Computed values

compound	symmetry	case	functional	remark	result	experimental value
β-TeO2	Pbca	+1.6% uniaxial strain along [001]	HSE06+D3	-	computed band-gap energy 3.47 eV	unstrained TeO2 (Pbca): optical gap 3.7 eV (optical absorption)
Se	C2/c	-	TASK	-	hole conductivity effective mass (directional harmonic mean) 0.687 m0	Se (trigonal, P3121): hole mass 1.4 m_e (density-of-states)
V2Cr2C3	C2/m	+0.5% biaxial strain in the (001) plane	r2SCAN meta-GGA	-	length of lattice vector a 9.683 Å; cell parameter along the b axis 2.911 Å; unit-cell edge length c 5.017 Å; D_calc 5.859 g/cm³; nearest-neighbor distance averaged over all atoms 1.968 Å; shortest center-to-vertex distance in the C coordination polyhedron 1.942 Å	-
Si2H2Cl4	P21/c	-	HSE06 hybrid DFT	doubtful	hole conductivity effective mass (directional harmonic mean) 6.310 m0	-